crystal, symmetry, functional, result, experiment
BiTeF, "P3m1, trigonal", r²SCAN, calculated density 7.59 g cm⁻³; energy relative to the most stable decomposition products 94 meV/atom; crystal binding energy relative to isolated atoms 3.01 eV/atom, -
VAs2O6, "P1, triclinic", r2SCAN+U, G-modulus 87 GPa; modulus of elasticity in tension 225 GPa, -
LaAsS, "Pnma, orthorhombic", G0W0 with spin-orbit coupling, calculated electronic band gap 0.69 eV, -
Li2MgCdHfO5, C2, HSE, calculated electronic band gap 4.88 eV, -
HfTaN3, "Pnma, orthorhombic", r²SCAN, formation energy per atom -1.50 eV/atom, -
V6InSn, "Pmma, orthorhombic", r²SCAN, calculated electronic band gap 0.00 eV, -
Mo4Ir5Ge, "Pmc2_1, orthorhombic", r²SCAN, total magnetic moment per atom 0.00 μ_B/atom, -
Ti3Ta7V2Cr18, "R3m, rhombohedral", r²SCAN, calculated density 9.93 g cm⁻³; energy relative to the most stable decomposition products 38 meV/atom; crystal binding energy relative to isolated atoms 4.71 eV/atom; N(EF) 0.54 per eV per atom, -
Zr2(CN2)N2, P-3m1, r²SCAN, G-modulus 32 GPa; modulus of elasticity in tension 89 GPa, -
Be2(BO3)(NO3), "Pma2, orthorhombic", r²SCAN, formation energy per atom -1.95 eV/atom, -
Lu2BeO4, I4/mmm, HSE, calculated Eg^dir 4.90 eV, -
CaMnBeP2, "P-3m1, trigonal", r²SCAN, G-modulus 51 GPa; modulus of elasticity in tension 125 GPa, -
Cs2PtHg, "P-3m1, trigonal", r²SCAN, formation energy per atom -0.26 eV/atom, -
Al10Ge2O19, Cmc21, r²SCAN, calculated density 3.44 g cm⁻³; energy relative to the most stable decomposition products 67 meV/atom; crystal binding energy relative to isolated atoms 6.11 eV/atom, -
divanadium trioxide, "Ibca, orthorhombic", r2SCAN+U, calculated Eg^dir 1.00 eV, V2O3 (C2/c): band gap 0.6 eV (at an unstated temperature)
PmTaBr8, "P2_1/c, monoclinic", r2SCAN+rVV10, mean atomic volume 31.5 Å3/atom, -